Calculations on FePtPdNi [Pmmm] with LDA yield a magnetic moment of 1.14 μB/atom.

Calculations on a sheet of WMoTe4 with PBEsol yield a mean distance to the nearest neighbour of 2.708 Å, a height between the outermost atoms of 3.617 Å, a lattice constant a of 3.495 Å, a lattice constant b of 6.053 Å and a mean distance from the Te site to its 3 nearest neighbours of 2.710 Å.

With PBE0, we obtain for AuBr [F-43m] a theoretical band gap of 0.00 eV.

Calculations on Fe₅Pt [P3̄m1] with PBEsol yield a magnetic moment of 2.29 μB/atom.

With PBE, we obtain for Sc6AlN7 [C2/m] an elastic Debye temperature of 884.0 K.

With CHGNet 0.3.0 (machine-learned potential), we obtain for TaSiC₂ [Pm] (under uniaxial strain of -0.75% in the [001] direction) an energy relative to the unstrained cell of 0.074 meV/atom and a uniaxial stress, positive in tension of -0.507 GPa.

In the lab, CuTaS3 (Pnma) shows an optical gap of 1.0 eV (roughly, at an unstated temperature, by diffuse reflectance, on a powder). Calculations on CuTaS3 [Pnma] (+0.5% biaxial strain in the (001) plane) with HSE06 yield a theoretical band gap of 1.09 eV.

With CHGNet 0.3.0 (machine-learned potential), we obtain for CsCl-type RuSi [Pm3̄m] an elastic constant C11 of 253.5 GPa, an elastic constant C12 of 235.1 GPa and an elastic constant C44 of -6.85 GPa.